Computed values

* S3 Sn2 Te5 Ti2 [P3m1, #156]: HSE12s+SOC electronic DOS in a window of about ±0.4 eV centered on the Fermi energy 0.364 states/eV per atom
* DyCuOSe [P4/nmm]: mBEEF electronic DOS in a window of about ±0.2 eV centered on the Fermi energy 0.822 states/eV per atom, spin polarization around the Fermi energy -85.09 %, max. atomic spin moment ms 4.575 μ_B
* Ag1 Hg1 O2 P1 S2 [C2, #5]: DFT-r2SCAN average electron effective mass 0.35 m₀
* CuBS2 [I-42d], +1.6% biaxial strain in the (100) plane: r2SCAN+D3(BJ) computed energy band gap 2.0 eV; vs observed: unstrained CuBS2 (I-42d): band gap = 3.61 eV (powder, UV-Vis diffuse reflectance)
* Co2 Fe1 Mn1 Pt8 [P-31m, #162]: HISS net magnetic moment μ 1.3 μ_B/atom
* Cd4 O1 Te3 [P3m1, #156]: DFT-r2SCAN ΔHf -0.5 eV atom⁻¹
* Co2 Cu1 Ni1 Sn4 [C2/m, #12], on the lattice of NiAu2CuSn4: DFT-HSE06 computed energy band gap 0.0 eV
* CsAuTeSe2 [C2/c]: DFT-PBEsol hole effective mass mh* harmonically averaged over directions 0.416 m₀, G_Hill 7.94 GPa, Young's modulus E in the Hill approximation 20.66 GPa, ν (Hill average) 0.301, longitudinal sound speed in the polycrystalline material 2.087 km/s